WC predicts that Nb2CSb (P63/mmc, hexagonal) (on the lattice of Hf2CSb) has a density of states within about 0.2 eV of the Fermi energy of 0.744 states/eV per atom. PBEsol+DMFT predicts that Mg6NbV2Pb3 (C2/m) has a calculated bandgap of 0.00 eV. evGW0@r2SCAN predicts that tribarium silicate (P-43m, cubic) has a calculated direct band gap of 4.664 eV. DFT-r2SCAN gives Al4PAsSb2 (R3m, rhombohedral) (+2.4% shear strain between [1-100] and [11-20]) a calculated bandgap of 0.73 eV. DFT-HSE06 predicts that lithium tetraselenophosphate (P-43m, cubic) has an effective mass of electrons of 0.71 m_0. MACE-MPA-0 (machine-learned potential) gives LaPtGe2Si (I4mm) a bulk modulus B of 103 GPa. DFT-HSE06 predicts that Ti4SnC2Se (P-6m2, hexagonal) has a formation energy per atom of -1.03 eV/atom. Experimentally, Zn0.75Mg0.25S (alloy, P63mc) has a band gap of 3.95 eV (film, 300 K, optical transmission). DFT-HSE06 gives MgZn3S4 (P-43m, cubic) (on the lattice of Zn3CdS4) a calculated direct band gap of 3.445 eV.